Calculated properties

Formula; Symmetry; System; Method; Remark; Result; expt.
hcp aluminium; P63/mmc, hexagonal; +0.8% uniaxial strain along [0001]; OFR2; doubtful: the k-mesh, or the interpolation on it, may be too coarse; V/N 16 A^3/atom; unstrained Al (Fm-3m): volume 16.60 Å³/atom (diffraction)
In2Ga2PSb3; P3m1; -0.8% biaxial strain in the (0001) plane; DFT-r2SCAN; -; V/N 29 A^3/atom; -
triclinic C16H8N2; P-1, triclinic; at 2 GPa; r2SCAN+D3(BJ); -; "unit-cell edge length a 3.563 Å; unit cell dimension b 8.019 Å; unit cell dimension c 8.791 Å; mass per unit volume 1.610 g/cc; average nearest-neighbor distance ⟨d_NN⟩ 1.168 Å; shortest bond length from H to its first coordination sphere 1.079 Å"; C16H8N2 (P-1): a = 3.798, b = 8.391, c = 9.099 Å (103 K, X-ray diffraction, on the paper's own axes)
tetragonal CoRu3WSi5; P4mm, tetragonal; +2.4% biaxial strain in the (001) plane; DFT-r2SCAN; -; ε_⊥ (normal to the (001) plane) -1.687 %; -
tetragonal CuRb5O2Te; P4/mmm, tetragonal; -; SevenNet-0 (machine-learned potential); -; "Hill shear modulus 8.97 GPa; E_VRH 23.57 GPa; stiffness matrix element C11 32.31 GPa; stiffness matrix element C12 11.43 GPa; stiffness matrix element C13 15.32 GPa; stiffness matrix element C33 44.01 GPa"; -
trigonal NbTiSe2Te2; P3m1, trigonal; on the lattice of HfNbSe2Te2; r2SCAN+rVV10; -; density of states N(E) averaged over approximately E_F ± 0.2 eV 0.597 states/eV per atom; -
triclinic Ga3InPAs2Sb; P1, triclinic; -; HSE12s; -; theoretical minimum vertical band gap 0.977 eV; -
monoclinic C4HAs5; P21/c, monoclinic; -; rVV10; -; lowest Γ-point phonon frequency excluding acoustic modes (imaginary reported as negative) 40.55 cm-1; -
Ru5Au; P4/mmm; -; PET-OMat-S (machine-learned potential); -; "stiffness matrix element C44 135.4 GPa; Poisson's ratio ν_H in the Hill approximation 0.289; polycrystalline longitudinal sound velocity 5.465 km s⁻¹; transverse wave speed c_T in a polycrystalline solid 2.978 km s⁻¹; Debye temperature Θ_D from the average sound velocity 405.6 K"; -
hexagonal LuKO2; P63/mmc, hexagonal; -; DFT-PBEsol; -; "hole effective mass (harmonic mean over directions) 1.215 m₀; Hill shear modulus 56.49 GPa; E_VRH 140.9 GPa; stiffness matrix element C11 211.4 GPa; stiffness matrix element C12 56.87 GPa"; -
Pd3Si; Pm-3m; on the lattice of Ni3Si; DFT-PBEsol; -; "density of states N(E) averaged over approximately E_F ± 0.2 eV 0.248 states/eV per atom; Fermi-surface average of v_F 3.426 10⁵ m/s; Hill shear modulus 229.7 GPa; E_VRH 626.2 GPa; stiffness matrix element C11 949.5 GPa; stiffness matrix element C12 670.2 GPa"; -
tetragonal La2S2Te; I4/mmm, tetragonal; -; DFT-HSE06; -; theoretical minimum vertical band gap 1.900 eV; -
orthorhombic In3Zr2Hf3; Immm, orthorhombic; -; DFT-HSE06; -; K_0 106 GPa; -
tetragonal BiAuSr; I41md, tetragonal; -; r2SCAN+SOC; -; density of states N(E) averaged over approximately E_F ± 0.2 eV 0.342 states/eV per atom; -
Co4Ga; I4/m; -3.6% biaxial strain in the (001) plane; DFT-HSE06; -; net magnetic moment μ 1.3 Bohr magnetons per atom; -
trigonal SbGa3P4; P3m1, trigonal; -; mBEEF; -; density of states N(E) averaged over approximately E_F ± 0.2 eV 0.246 states/eV per atom; -
HgZnSSe; R3m; -1.5% biaxial strain in the (0001) plane; DFT (LDA); without LO-TO splitting; highest Γ-point phonon frequency 286 cm-1; -
ScAuAg; I4mm; -; DFT-HSE06; -; V/N 19 A^3/atom; -
trigonal PtTe2 (platinum ditelluride); P-3m1, trigonal; -1% biaxial strain in the (0001) plane; PET-OMat-S (machine-learned potential); -; V/N 26 A^3/atom; unstrained PtTe2 (P-3m1): volume 24.43 Å³/atom (diffraction)
tetragonal ordered Ta1.5Nb0.5Mo; I4/mmm, tetragonal; I4/mmm order with 56% unlike pairs; optB88-vdW; -; density of states N(E) averaged over approximately E_F ± 0.4 eV 1.004 states/eV per atom; -
tetragonal AlW6Ti; P4/mmm, tetragonal; -; PBEsol+DMFT; -; "largest lasting magnetic moment of any d shell in the paramagnetic regime 0.086 Bohr magnetons; maximum instantaneous local moment of a d shell 1.581 Bohr magnetons; ratio of the quasiparticle effective mass to the band mass 1.014"; -
monoclinic Ga2Se2S; Cm, monoclinic; on the lattice of Sb2Se2S; rev-vdW-DF2; doubtful: the gap is so narrow that the bands may be inverted; hole effective mass (harmonic mean over directions) 0.604 m₀; -
TiTaCo6; Fm-3m; -; DFT-HSE06; -; density of states N(E) averaged over approximately E_F ± 0.2 eV 0.210 states/eV per atom; -
BiTaO4; P2/c; -; DFT-PBEsol; -; E_form -2.3 eV atom⁻¹; -